Calculated properties

In experiments on bulk AgAlO2 (Pna21), the band gap is 2.95 eV (powder). beta-silver aluminium oxide (010) (10.3 Å film) was studied in HSE06@PBE, where its computed E_g equals 2.23 eV.
Hf2ZrTiO8 (hafnium zirconium titanium oxide) (C222) was studied in hybrid DFT (HSE06), where its computed E_g equals 4.63 eV.
Within DFT (r2SCAN), a (001) slab of Na3SbS4 (sodium tetrathioantimonate) (I-43m) (17.8 Å film) is found to have a computed E_g of 2.50 eV.
Within r²SCANh, SiSn (P63mc) is found to have a computed E_g of 0.92 eV.
Within hybrid DFT (HSE06), a sheet of In2TeSe (R3m) (2 layers) is found to have a computed E_g of 1.45 eV.
Measurements on Li2O (Fm-3m) find an optical gap of 6.6 eV (optical absorption). Within vdW-DF-cx, Li2O (Fm-3m) is found to have a computed E_g of 4.87 eV.
Within HSE06@PBE, the (11-20) surface of Cs4CdAsP (R3m) (15.5 Å film) is found to have a computed E_g of 0.96 eV.
A (10-10) slab of NaBaP (sodium barium phosphide) (P-62m) (6.8 Å film) was studied in HSE06@PBE, where its computed E_g equals 1.09 eV.
Within DFT-PBEsol, the (11-20) surface of InAlO3 (R3c) (5.2 Å film) is found to have a computed E_g of 1.68 eV.
Within DFT (LDA), an atomically thin sheet of MoTe4Br (P-1) (1 layer) is found to have a computed E_g of 0.86 eV.
Measurements on Al0.5In0.5P (alloy, F-43m) find a smallest direct gap of 2.61 eV (film, 6e+17 carriers per cm³, p-type cladding layer in laser structure, photoreflectance). A (11-20) slab of InAlP2 (indium aluminum phosphide) (P3m1) (6.0 Å film) was studied in HSE06@PBE, where its computed E_g equals 1.82 eV.
The (101) surface of FeMn (P4/mmm) (4.0 Å film) was studied in DFT-PBEsol (remark: doubtful), where its computed E_g equals 0.00 eV.